We ran PBEsol on a neutral Sn-on-Au antisite defect (SnAu) in half-Heusler ScAuSn (periodic cell with 24 atoms) and found that its mean outward shift of the defect site's first shell of neighbours is 0.126 Å and its largest shift of a host atom is 0.126 Å. We ran PBE+D3(BJ) on La$_{3}$ScGa$_{2}$Te$_{9}$ in P31m and found that its formation energy is -0.90 eV/atom. We ran r²SCAN on Mg$_{2}$STe(11$\bar{2}$0) surface in P3m1 (thickness t = 4.3 Å) (remark: doubtful: it includes the strain energy of another functional's geometry) and found that its surface energy is 0.33 J/m2. When a neutral missing Sb atom (VSb) in InAlSb$_{2}$ in P$\bar{4}$m2 (32-atom supercell, referenced to the pure elements) is calculated with PBEsol (remark: doubtful), the formation energy is 2.63 eV. When Bi$_{5}$SbAs$_{6}$ in Cm is calculated with PBE, the mean distance from Sb to its 6 nearest neighbours is 3.145 Å and the mean distance from Bi to its 6 nearest neighbours is 3.193 Å. When Ti$_{5}$NiBPb$_{2}$ in Amm2 is calculated with MS2 (remark: doubtful: it includes the strain energy of another functional's geometry), the formation energy is -0.19 eV/atom. We ran PBEsol on alpha-B(0001) surface (thickness t = 8.3 Å) and found that its surface energy is 3.67 J/m2. We ran PBEsol on SrHfO$_{3}$(100) surface in Pnma (thickness t = 5.8 Å) and found that its ionization potential is 4.97 eV. We ran PBEsol on YScInN$_{3}$ in I4mm (remark: doubtful) and found that its electron effective mass is 0.28 m_e. When a 2D slab of NbSnS$_{2}$Se$_{2}$ in Cm (thickness 1 layer) is calculated with LDA, the density of states within about 0.2 eV of the Fermi level is 0.427 states/eV per atom. When a neutral O vacancy (next to 1 Mg, 2 Si and 1 Zn) in MgZnSiO4 in Imma (28-atom cell, from the pure elements) is calculated with MACE-MPA-0+D3(BJ) (machine-learned potential), the formation energy is 6.67 eV. When a sheet of PAsO4 in Pnma (2 layers) is calculated with LDA, the ionization potential is 9.00 eV. We ran optB88-vdW on RuCuAl$_{4}$ in I422 and found that its density of states within about 0.4 eV of the Fermi level is 0.490 states/eV per atom. We ran PBE on Ga$_{3}$AsSb$_{2}$(11$\bar{2}$0) surface in P3m1 (thickness t = 4.3 Å) and found that its ionization potential is 4.95 eV. We ran PBE+D3(BJ) on a neutral missing Zr atom (VZr) in ZrSeTe in P3m1 (27-atom supercell, referenced to the pure elements) and found that its formation energy is 5.14 eV. When a neutral C vacancy in BeTiCTe in R3m (28-atom cell) is calculated with PBEsol, the density of states within about 0.4 eV of the Fermi level is 0.486 states/eV per atom. We ran PET-OMat-S (machine-learned potential) on the (11-20) surface of TaNbC2 in P-6m2 (7.4 Å film) and found that its surface energy is 1.91 J/m2. We ran LDA on a sheet of orthorhombic TlF in Pbcm (2 layers) and found that its electron affinity is 2.83 eV. We ran r2SCAN+rVV10 on a 2D slab of SnBiSbSe$_{4}$ in R3m (thickness 1 layer) (remark: doubtful: it includes the strain energy of another functional's geometry) and found that its formation energy is -0.34 eV/atom. We ran r²SCAN on HfGeO4 in Ima2 and found that its computed band gap is 4.58 eV. We ran revPBE on a substitutional Ti impurity at the Ta site (TiTa) in TaW$_{2}$N$_{3}$ in R32 (biaxial ε$_{∥}$ = +2% on (0001), doping level 1/4) and found that its density of states within about 0.4 eV of the Fermi level is 0.443 states/eV per atom. In experiments on TiSi2 (Fddd), the volume is 14.14 Å³/atom (diffraction). When C54 TiSi$_{2}$ in Fddd is calculated with PBEsol, the volume is 13.8 Å³/atom. When a substitutional Mn impurity at the Mo site (MnMo) in W$_{2}$MoSi$_{6}$ in C222 (substitution level 1/4) is calculated with r²SCAN, the lattice constant a is 4.564 Å, the lattice constant b is 7.943 Å, the lattice constant c is 6.578 Å, the mean distance from the doped site to its 10 nearest neighbours is 2.569 Å and the change in volume per atom is -0.713 %. When a neutral S vacancy (site 3 of 5) in WMo3S5Se3 in Pm (24-atom cell, from the pure elements) is calculated with SevenNet-0 (machine-learned potential) (remark: doubtful: it includes the strain energy of another functional's geometry), the formation energy is 2.59 eV. When FeCo$_{3}$(11$\bar{2}$0) surface in P$\bar{6}$m2 (thickness t = 3.7 Å) is calculated with EAM (force field), the surface energy is 2.18 J/m2. When delta-WN in P-6m2 is calculated with revPBE, the density of states within about 0.2 eV of the Fermi level is 0.527 states/eV per atom and the mean Fermi velocity is 6.941 10⁵ m/s. When IrCuAl$_{4}$(100) surface in I422 (thickness t = 6.1 Å) is calculated with LDA, the density of states within about 0.2 eV of the Fermi level is 0.399 states/eV per atom. We ran PBE on InGaBi$_{2}$ in R$\bar{3}$m and found that its lattice constant a is 4.270 Å and its lattice constant c is 22.22 Å. When YSn$_{3}$ in Pm$\bar{3}$m is calculated with PBEsol+SOC (remark: doubtful: the k-mesh, or the interpolation on it, may be too coarse), the density of states within about 0.2 eV of the Fermi level is 0.488 states/eV per atom. When a 2D slab of TaSe$_{2}$ is calculated with PBEsol (remark: doubtful), the density of states within about 0.4 eV of the Fermi level is 0.645 states/eV per atom. We ran rVV10 on a substitutional Sb impurity at the Te site (SbTe) (site 2 of 4) in WMo$_{3}$Te$_{8}$ in P$\bar{6}$m2 (substitution level 1/24) and found that its substitution energy is 1.03 eV. We ran PBEsol on FeB-type YNi(010) surface (thickness t = 6.1 Å) and found that its density of states within about 0.2 eV of the Fermi level is 0.667 states/eV per atom.